Simulation summary

Q: What does LDA give for BiMg₃ [Pm3̄m]?
A: The calculated VBM–CBM gap is 0.00 eV.

Q: What does r²SCAN give for CO₂ [P6₂22]?
A: The calculated VBM–CBM gap is 6.60 eV.

Q: What does r²SCAN give for Ge9Si [R3m]?
A: The calculated VBM–CBM gap is 0.56 eV.

Q: What does PW91 give for ilmenite-type KSbO₃?
A: The calculated VBM–CBM gap is 2.99 eV.

Task: estimate the HSE06 result for NdC₃O₆H₃ [R3m].
Answer: calculated VBM–CBM gap 0.00 eV

Q: What does HSE06@PBE give for Cd4HgSe5 [Imm2]?
A: The calculated VBM–CBM gap is 1.03 eV.

Task: estimate the HSE06 result for FeBi₂LaO₆ [R3] (at 20 GPa).
Answer: calculated VBM–CBM gap 3.10 eV

Q: What does r2SCAN+SOC give for Hg2SeTe [R3m]?
A: The calculated VBM–CBM gap is 0.00 eV.

Task: estimate the PW91 result for AlCo [P3̄m1].
Answer: calculated VBM–CBM gap 0.00 eV
Measurements on AlCo (Pm-3m) find a band gap of 0 eV (metallic, no gap).

Q: What does r²SCAN give for GaIn₂N₃ [Cc]?
A: The calculated VBM–CBM gap is 0.45 eV.

Q: What does revPBE+D3(BJ) give for ordered AgCl₀.₅Br₀.₅ [R3̄m] (+3% biaxial strain in the (0001) plane, other dimensions held)?
A: The calculated VBM–CBM gap is 0.79 eV.

Task: estimate the PBE result for zinc-blende AlP (-3% biaxial strain in the (110) plane, other dimensions held).
Answer: calculated VBM–CBM gap 1.28 eV
In the lab, unstrained AlP (F-43m) shows a band gap of 2.5 eV.

Q: What does HSE06 give for ordered Hf₀.₂₅Ti₀.₂₅Zr₀.₅S₂ [C2/m]?
A: The calculated VBM–CBM gap is 0.87 eV.

Q: What does HSE06@PBE give for GaAlN2 [P3m1] (-0.8% biaxial strain in the (0001) plane)?
A: The calculated VBM–CBM gap is 4.04 eV.

Task: estimate the r²SCAN result for ThCr2Si2-type Ni₂KSe₂ (at 1.5 GPa).
Answer: calculated VBM–CBM gap 0.00 eV
Measurements on Ni2KSe2 (I4/mmm) at ambient pressure find a band gap of 0 eV (metallic, no gap).

Q: What does optB88-vdW give for ordered W₀.₂₅Mo₀.₇₅Te₂ [Pmm2] (-1% uniaxial strain along [001])?
A: The calculated VBM–CBM gap is 0.75 eV.